As measured, C (P63/mmc) has a work function of 4.8 eV (film, 7 layers, Kelvin probe force microscopy in ultra-high vacuum). At the MS2 level, an atomically thin sheet of 3R graphite (C) (1 layer) (remark: doubtful) shows a work function of 4.03 eV.
According to DFT-LDA, an atomically thin sheet of HfSeTe [P3m1] (2 layers) (remark: doubtful) has a work function of 5.05 eV.
Experimentally, Pd (fcc, Fm-3m) has a work function of 5.12 eV. According to GGA-PBE, the (0001) surface of dhcp Pd (11.3 Å film) has a work function of 5.23 eV.
According to GGA-PBEsol, the (11-20) surface of InBPAs [P3m1] (5.6 Å film) has a work function of 4.96 eV.